Calculated properties

At the DFT (PBE) level, Tm<sub>2</sub>MgS<sub>4</sub> thiospinel shows a K<sub>0</sub> of 65 GPa.

According to DFT (PBE), Co<sub>3</sub>Si (space group P6<sub>3</sub>/mmc, hexagonal) has a K<sub>0</sub> of 247 GPa.

According to r2SCAN meta-GGA, RbNbB<sub>2</sub>O<sub>6</sub> (space group Pmn2<sub>1</sub>, orthorhombic) has a K<sub>0</sub> of 49 GPa.

According to r2SCAN meta-GGA, NiAs-type NiSe (spin-unpolarized) has a K<sub>0</sub> of 125 GPa.

According to r2SCAN meta-GGA, Ti2SiC (space group P63/mmc) has a K<sub>0</sub> of 175 GPa.

At the DFT (PBE) level, Ti<sub>3</sub>B<sub>2</sub>N<sub>2</sub> (space group R-3m, rhombohedral) shows a K<sub>0</sub> of 265 GPa.

According to r²SCAN+rVV10, ramsdellite TiO<sub>2</sub> has a K<sub>0</sub> of 91 GPa. As measured, it has a bulk modulus of 309 GPa (quasi-hydrostatic compression in a laser-heated diamond anvil cell).

At the DFT (PBE) level, LaHf3N5 (space group Cmcm) shows a K<sub>0</sub> of 197 GPa.

At the r²SCAN+rVV10 level, Na2ZnS2 (space group Ibam) shows a K<sub>0</sub> of 38 GPa.

According to r2SCAN meta-GGA, TiCrAs (space group I4/mmm, tetragonal) has a K<sub>0</sub> of 118 GPa.

At the r2SCAN meta-GGA level, GdNi<sub>2</sub>Al<sub>3</sub> (space group P6/mmm, hexagonal) shows a K<sub>0</sub> of 121 GPa.

At the r2SCAN meta-GGA level, NbW<sub>8</sub>Cr (space group R3m, rhombohedral) shows a K<sub>0</sub> of 297 GPa.

According to r2SCAN meta-GGA, EuCr<sub>2</sub>As<sub>2</sub> (space group I4/mmm, tetragonal) has a K<sub>0</sub> of 62 GPa.

According to r2SCAN meta-GGA, MgWOs<sub>2</sub> (space group Fm-3m, cubic) has a K<sub>0</sub> of 281 GPa.

According to r²SCAN+rVV10, CsBi<sub>2</sub>CdO<sub>6</sub> (space group P-1, triclinic) has a K<sub>0</sub> of 42 GPa.

At the r2SCAN meta-GGA level, B2 LuAu (space group Pm-3m) shows a K<sub>0</sub> of 107 GPa.

According to r2SCAN meta-GGA, double perovskite LiBa2ReO6 (space group Fm-3m) has a K<sub>0</sub> of 94 GPa.

At the r²SCAN+rVV10 level, WOCl<sub>2</sub> (space group C2/m, monoclinic) shows a K<sub>0</sub> of 58 GPa.

At the r2SCAN meta-GGA level, GdIr<sub>2</sub>Si<sub>2</sub> (space group P4/nmm, tetragonal) shows a K<sub>0</sub> of 191 GPa.

At the r2SCAN meta-GGA level, CuNi<sub>4</sub>O<sub>5</sub> (space group I4/m, tetragonal) shows a K<sub>0</sub> of 211 GPa.

According to DFT (PBE), DyNi4B4 (space group R-3m) has a K<sub>0</sub> of 208 GPa.

At the DFT (PBE) level, MnCr<sub>3</sub>N<sub>4</sub> (space group P-6m2, hexagonal) (spin-unpolarized) shows a K<sub>0</sub> of 355 GPa.

According to r2SCAN meta-GGA, CaGdTi<sub>2</sub>O<sub>6</sub> (space group Pmn2<sub>1</sub>, orthorhombic) has a K<sub>0</sub> of 197 GPa.

At the r2SCAN meta-GGA level, LaB<sub>3</sub>O<sub>6</sub> (space group P2<sub>1</sub>, monoclinic) shows a K<sub>0</sub> of 160 GPa.